compound & symmetry & case & functional & result & experimental value \\
\hline
Fe3Ir5 & Cmmm & (221) surface & r²SCAN & r2SCAN-calculated oxygen adsorption energy ΔE_O -0.18 eV; r2SCAN-calculated nitrogen adsorption energy ΔE_N -0.76 eV; r²SCAN adsorption energy difference ΔE_N* − ΔE_O* -0.584 eV & - \\
MgAu2 & I4/mmm & (103) surface & r²SCAN & surface energy γ 1.03 J m-2 & - \\
cubic perovskite SrFeO3 & - & - & r²SCAN+U & bulk modulus B0 165 GPa & bulk modulus = 146 GPa \\
monoclinic HfB2O5 & #14 & - & r²SCAN & heat of formation -3.04 eV/atom & - \\
monoclinic BiRuTe & #14 & - & r²SCAN+rVV10 & net magnetic moment μ 0.00 μB/atom & - \\
tetragonal CuZn2GaTe4 & #121 & (110) surface plane & HSE06, as a correction to r²SCAN+rVV10 & HSE06 depth of the valence band maximum below the vacuum level 5.36 eV; E_vac − EC (HSE06) 3.59 eV & - \\
orthorhombic BiVO4 & - & (010) surface plane & r²SCAN & surface energy γ 0.33 J m-2 & - \\
Mg5NbRh6 & P-3m1 & (12-34) surface & r²SCAN & surface energy γ 2.04 J m-2 & - \\
cubic Zr3Zn3C & #227 & - & r²SCAN & volume per atom 16.1 A^3/atom & - \\
Zr2AuZn & Pmmn & (110) surface & r²SCAN & work function 3.88 eV & - \\
tetragonal Sr5Mn5O13 & #83 & - & r²SCAN+rVV10 & net magnetic moment μ 0.00 μB/atom & - \\
tetragonal DyNb2Ga4 & #139 & (101) surface plane & r²SCAN & work function 4.52 eV & - \\